With AM05, we obtain for orthorhombic AuZnSr3Ba (Pmm2, no. 25) (remark: doubtful: it includes the strain energy of another functional's geometry) an enthalpy of mixing ΔH_mix from the P4/mmm end members Sr4ZnAu and Ba4ZnAu of -0.372 meV/atom.
With HSE, we obtain for cubic MgNaSb (F-43m, no. 216) a calculated VBM–CBM gap of 1.77 eV.
Calculations on hexagonal Zr3Lu (P-6m2, no. 187) with HSE yield a calculated VBM–CBM gap of 0.00 eV.
With HSE, we obtain for hexagonal AlRbSi (P-6m2, no. 187) a lowest zone-centre optic mode frequency (negative when imaginary) of 79.22 1/cm.
Calculations on InGeSbSe4 (R3m) with rVV10 (remark: without LO-TO splitting) yield a top zone-centre optical mode of 199 1/cm.
With N12, we obtain for rhombohedral AlGa3P3N (R3m, no. 160) (remark: doubtful: the gap is so narrow that the bands may be inverted) a CBM effective mass of 0.14 m0.
With r²SCAN, we obtain for tetragonal SnNbTiHf (P4mm, no. 99) an average volume per atom of 19.5 Å³/atom.
With r²SCAN, we obtain for Zn2BC2 (I4/mmm) (remark: without LO-TO splitting) a top zone-centre optical mode of 1530 1/cm.
With GGA-PBEsol, we obtain for cubic GaPtZrLi (F-43m, no. 216) (under biaxial strain of +4.5% in the (001) plane, other dimensions fixed) a lowest zone-centre optic mode frequency (negative when imaginary) of 124.9 1/cm, an average ε_∞ of 19.40 and an isotropically averaged refractive index n(λ → ∞) of 4.405.
Calculations on monoclinic ZnHg2CdTe3S (Pm, no. 6) with HSE yield a calculated VBM–CBM gap of 0.38 eV.
With revTPSS, we obtain for rhombohedral ordered In0.8Ga0.2P (R3m, no. 160) (remark: doubtful: it includes the strain energy of another functional's geometry) a formation enthalpy of -0.18 eV/atom.
Calculations on rhombohedral AgCu3ScMg (R3m, no. 160) with HSE12s yield a calculated VBM–CBM gap of 0.00 eV.
Calculations on Y2ZnAl3 (P3m1) (on the lattice of Y2ZnGa3) with HSE yield a calculated VBM–CBM gap of 0.00 eV.
With GGA-PBEsol, we obtain for In2TaNbO8 (P2) a lowest zone-centre optic mode frequency (negative when imaginary) of 110.9 1/cm, an average ε_∞ of 5.149 and an isotropically averaged refractive index n(λ → ∞) of 2.269.
Calculations on ZrAu3 (P63/mmc) with AM05 yield a DOS within ~0.2 eV of E_F of 0.665 states/eV per atom.
With N12, we obtain for In3Ga2P4Sb (R3m) (+1.6% biaxial strain in the (0001) plane, other dimensions held) (remark: without LO-TO splitting) a top zone-centre optical mode of 354 1/cm.
With GGA-PBEsol, we obtain for cubic InIrZrMg (F-43m, no. 216) (under biaxial strain of +3% in the (001) plane, other dimensions fixed) a lowest zone-centre optic mode frequency (negative when imaginary) of 107.2 1/cm.
With DFT-LDA, we obtain for hexagonal WZr2N (P63/mmc, no. 194) (remark: doubtful: it includes the strain energy of another functional's geometry) a formation enthalpy of -0.81 eV/atom.
Calculations on rhombohedral PtTe (R-3m, no. 166) (uniaxial strain ε = -1.2% along [1-100]) with r2SCAN+D3(BJ) yield a lowest zone-centre optic mode frequency (negative when imaginary) of 88.69 1/cm.
Calculations on In2Ga2N3As (Pmm2) (+2.4% biaxial strain in the (010) plane) with GGA-PBEsol yield a lowest zone-centre optic mode frequency (negative when imaginary) of 59.65 1/cm.
Calculations on rhombohedral Sn2Zn2MgSe5 (R3m, no. 160) with PET-OMat-S (machine-learned potential) yield a formation enthalpy of -0.55 eV/atom.
With rVV10, we obtain for rhombohedral ThOHF (R-3m, no. 166) a formation enthalpy of -2.88 eV/atom.
Calculations on M'-yttrium orthotantalate (biaxial ε_∥ = -1.5%, (010) plane) with r2SCAN+SOC yield a calculated VBM–CBM gap of 4.57 eV. Measurements on YTaO4 (P2/c) find an optical gap of 5.1 eV (at an unstated temperature, from absorption and luminescence, on a powder).
Calculations on trigonal IrLiSe2 (P-3m1, no. 164) with GGA-PBEsol (remark: doubtful: two programs disagree under PBEsol) yield a harmonic average of the effective mass of holes over crystal directions of 0.574 m0.